Q: What does revPBE give for Sr<sub>2</sub>HfSnO<sub>6</sub> (Fm-3m)?
A: The computed smallest direct gap is 3.651 eV.

Q: What does PBEsol give for Sr<sub>2</sub>WO<sub>5</sub> (Pnma)?
A: The computed smallest direct gap is 2.827 eV.
Experimentally, Sr2WO5 (Pna21) has a band gap of 4.0 eV (powder, UV-vis diffuse reflectance).

Q: What does HSE06@PBE give for YCl<sub>3</sub> (R-3) (pressure: 1 GPa)?
A: The computed smallest direct gap is 6.273 eV.

Task: estimate the r²SCAN+D3(BJ) result for Mg2PBr (R3m).
Answer: computed smallest direct gap 0.837 eV

Task: estimate the PBE result for Ba<sub>3</sub>Si<sub>6</sub>N<sub>2</sub>O<sub>12</sub> (P-3).
Answer: computed smallest direct gap 5.152 eV

Q: What does PBE0@PBE give for beta-GaAlO<sub>3</sub>?
A: The computed smallest direct gap is 5.571 eV.
In experiments on GaAlO3 (alloy, R-3c), the band gap is 6.45 eV (film, XPS energy-loss onset).

Task: estimate the HSE06@PBE result for HfGeO<sub>4</sub> (Cmmm) (+2% (001) biaxial strain, out-of-plane dimension fixed).
Answer: computed smallest direct gap 3.368 eV

Task: estimate the PBEsol result for FeGa<sub>3</sub> (P4<sub>2</sub>/mnm).
Answer: computed smallest direct gap 0.612 eV

Task: estimate the rSCAN result for Ga<sub>2</sub>Al<sub>2</sub>N<sub>3</sub>P (Pm).
Answer: computed smallest direct gap 0.253 eV

Q: What does HSE06@PBE give for Al<sub>2</sub>Ga<sub>2</sub>P<sub>3</sub>As (Pm) (pressure: 1.5 GPa)?
A: The computed smallest direct gap is 2.137 eV.

Task: estimate the HSE06@PBE result for MgCdZn<sub>2</sub>O<sub>4</sub> (Pmm2) (biaxially strained by -2% in the (100) plane).
Answer: computed smallest direct gap 2.493 eV

Q: What does r2SCAN give for AlB<sub>3</sub>N<sub>4</sub> (P-43m)?
A: The computed smallest direct gap is 4.163 eV.

Q: What does PBE give for RbLiTa2O6 (Pmm2) (on the lattice of KLiTa2O6)?
A: The computed smallest direct gap is 2.330 eV.

Task: estimate the PBEsol result for Li<sub>4</sub>Zn<sub>2</sub>SiGeO<sub>8</sub> (Pm).
Answer: computed smallest direct gap 3.492 eV

Q: What does HSEsol give for KAgIn<sub>2</sub>Se<sub>4</sub> (I-4) (pressure: 2 GPa) (remark: doubtful: the step to a band edge, which was taken from another method's bands, may not hold here)?
A: The computed smallest direct gap is 0.998 eV.

Q: What does PBE give for AlGa<sub>3</sub>O<sub>6</sub> (R3)?
A: The computed smallest direct gap is 3.165 eV.
Experiment gives Al0.5Ga1.5O3 (alloy, monoclinic beta, C2/m) a band gap of 5.15 eV (film, XPS energy loss onset).

Q: What does PBEsol+D3(BJ) give for Al2S3 (R-3c)?
A: The computed smallest direct gap is 2.648 eV.
Experiment gives Al2S3 (α, P61) a band gap of 4.1 eV (300 K).

Task: estimate the PBE result for PbSrZrSnO<sub>6</sub> (P4/mmm).
Answer: computed smallest direct gap 1.807 eV

Task: estimate the HSE06@PBE result for wurtzite ZnO (P6<sub>3</sub>mc) ([0001], [11-20] shear strain component = +1.8%).
Answer: computed smallest direct gap 2.447 eV
Experimentally, unstrained ZnO (P63mc) has a band gap of 3.4 eV.

Task: estimate the BLYP result for Hf<sub>3</sub>ZrO<sub>8</sub> (Amm2).
Answer: computed smallest direct gap 4.314 eV

Task: estimate the HSE06@PBE result for Cd<sub>2</sub>ZnS<sub>2</sub>Se (P3m1).
Answer: computed smallest direct gap 1.585 eV

Q: What does PBE give for RbLiTaNbO<sub>6</sub> (R3m)?
A: The computed smallest direct gap is 2.398 eV.

Q: What does r2SCAN give for AlB<sub>4</sub>N<sub>3</sub>As<sub>2</sub> (Cm) (with the lattice vectors of AlB<sub>4</sub>N<sub>3</sub>P<sub>2</sub>)?
A: The computed smallest direct gap is 1.667 eV.

Task: estimate the HSE06@PBE result for Na<sub>2</sub>Sb<sub>2</sub>TeSe<sub>3</sub> (Pm) (biaxially strained by -2% in the (001) plane).
Answer: computed smallest direct gap 1.589 eV

Task: estimate the HSEsol result for Pb3Ti2SnO9 (Cm) (-3% uniaxial strain along [001]).
Answer: computed smallest direct gap 3.389 eV

Q: What does HSEsol give for 4H-SnS<sub>2</sub> (P6<sub>3</sub>mc)?
A: The computed smallest direct gap is 2.154 eV.
Measurements on SnS2 (P-3m1) find a smallest direct gap of 2.88 eV (optical measurement).

Q: What does HSEsol give for zinc-blende PbSe?
A: The computed smallest direct gap is 1.566 eV.
Experimentally, PbSe (rocksalt, Fm-3m) has a smallest direct gap of 0.29 eV (300 K).

Task: estimate the HSE06 result for zinc-blende SiGe (biaxially strained by -1.2% in the (110) plane).
Answer: computed smallest direct gap 2.291 eV

Task: estimate the HSE06@PBE result for ZnAl<sub>6</sub>SiN<sub>8</sub> (Pm) (biaxially strained by +0.75% in the (010) plane).
Answer: computed smallest direct gap 5.094 eV

Task: estimate the PBE+D3 result for NaAgClBr (R3m) (+3% (0001) biaxial strain, out-of-plane dimension fixed).
Answer: computed smallest direct gap 2.440 eV

Q: What does HSE06@PBE give for AlBN<sub>2</sub> (P-3m1)?
A: The computed smallest direct gap is 3.446 eV.

Task: estimate the LDA result for wurtzite AlAs (P63mc).
Answer: computed smallest direct gap 1.725 eV
As measured, AlAs (F-43m) has a smallest direct gap of 3.13 eV.